Computed values

When RhRu9 [P-6m2] is calculated with r2SCAN, the computed E_gap is 0.00 eV.
When In0.5Ga0.5N (alloy, wurtzite, P63mc) is measured, the band gap is 1.75 eV (film, 295 K, optical absorption). We ran HSE06@PBE on GaInN2 [P3m1] (-1.5% [11-20] uniaxial strain, lateral dimensions fixed) and found that its computed E_gap is 1.37 eV.
When GeSiAs2Cl2 [C2] (+2.25% biaxial strain in the (001) plane) is calculated with HSE06@PBE, the computed E_gap is 1.48 eV.
We ran r²SCANh on LiSb3O8 [P21/c] (6 GPa) and found that its computed E_gap is 2.89 eV.
Measurements on AlGaO3 (alloy, R-3c) find a band gap of 6.45 eV (film, XPS energy-loss onset). When AlGaO3 [P21] is calculated with GW (G0W0 from PBE), the computed E_gap is 5.98 eV.
We ran PBEsol on Co6Nb7 mu phase (ε_biax = +1% in the (0001) plane) and found that its computed E_gap is 0.00 eV.
We ran PBE on a sheet of As4Se3S3 and found that its computed E_gap is 1.63 eV.
When MgCdGe2O6 [R3] (on the lattice of MgCdSn2O6) is calculated with HSE06@PBE, the computed E_gap is 2.55 eV.
We ran PBEsol on Si3As4 [P31c] and found that its computed E_gap is 0.24 eV.
Experiment gives unstrained InS (orthorhombic, Pnnm) a band gap of 1.9 eV. We ran GW (G0W0 from PBE) on InS [C2/m] (ε_biax = +2% in the (010) plane) and found that its computed E_gap is 1.21 eV.
When GaTe0.5Se0.5 (alloy, monoclinic, C2/m) is measured, the band gap is 1.8 eV (nanostructure, photoluminescence). When Ga2TeSe [R3m] (+0.75% [1-100] uniaxial strain) is calculated with LDA, the computed E_gap is 0.17 eV.
When SnGe3Se4 [Pm] (ε_biax = +1.5% in the (001) plane) is calculated with LDA, the computed E_gap is 0.69 eV.